## InGa2Sb3 (space group C222)
PBEsol results
calculated bandgap: 0.0 eV

## zirconium monocarbide (space group P6₃/mmc, no. 194), at 10 GPa
PET-MAD-S 1.6 (machine-learned potential) results
volume: 12 Å3/atom
experiment: ZrC (Fm-3m) at ambient pressure: volume = 12.98 Å³/atom (298 K, diffraction)

## BaSi₆N₈ (space group Imm2, no. 44), +0.5% (100) biaxial strain
HSE06@PBE results
calculated bandgap: 4.6 eV

## Ni4B3 (space group C2/c), +2% biaxial strain in the (001) plane, other dimensions held
LDA results
mean nearest-neighbor separation: 1.974 angstrom
shortest center-to-vertex distance in the Ni coordination polyhedron: 2.031 angstrom
longest Ni–neighbour distance in the first coordination sphere: 2.209 angstrom

## YScGaN₃ (space group P3m1, no. 156), -2% (0001) biaxial strain
PET-OMAD-S (machine-learned potential) results
total energy per atom referenced to zero strain: 12.81 meV atom⁻¹
average in-plane stress (σxx + σyy)/2 (tensile > 0): -9.243 GPa

## Nb₆AlSiC₄ (space group P6̄m2, no. 187)
PET-MAD-S 1.6 (machine-learned potential) results
ΔHf: -0.7 eV atom⁻¹

## MgO (space group P42/mnm)
r2SCAN results
density ρ: 2.711 g/cm3
mean nearest-neighbor separation: 1.951 angstrom
unit-cell parameter a: 5.498 angstrom
c lattice constant: 3.267 angstrom
mean Mg-site bond distance (CN = 4): 1.973 angstrom
experiment: MgO (periclase, Fm-3m): density = 3.57 g/cm³ (ceramic, 298 K)

## Sc₂CS (space group P3m1, no. 156)
PBEsol results
lowest zone-centre optic mode frequency (negative when imaginary): 86.26 cm-1

## Sr₂FeVO₆ (space group P4/mmm, no. 123), lattice fixed to that of Ca₂FeVO₆
PBEsol results
mean nearest-neighbor separation: 2.004 angstrom
mean Sr-site bond distance (CN = 12): 2.642 angstrom

## CoNi₂Si₆ (space group Immm, no. 71)
PBEsol results
ΔHf: -0.5 eV atom⁻¹

## K₂NaGaP₂ (space group Ibam, no. 72), uniaxial [010] strain of -3%
PBE results
unit-cell parameter a: 6.733 angstrom
cell parameter along the b axis: 14.19 angstrom
c lattice constant: 6.481 angstrom
density ρ: 2.498 g/cm3
mean nearest-neighbor separation: 2.804 angstrom
shortest center-to-vertex distance in the P coordination polyhedron: 2.475 angstrom
experiment: K2NaGaP2 (Ibam): a = 6.613, b = 14.49, c = 6.401 Å (diffraction, on the paper's own axes); unstrained K2NaGaP2 (orthorhombic, Ibam): density = 2.521 g/cm³ (X-ray density)

## LaNi₂Ge₂ (space group I4/mmm, no. 139)
PBEsol results
ΔHf: -0.7 eV atom⁻¹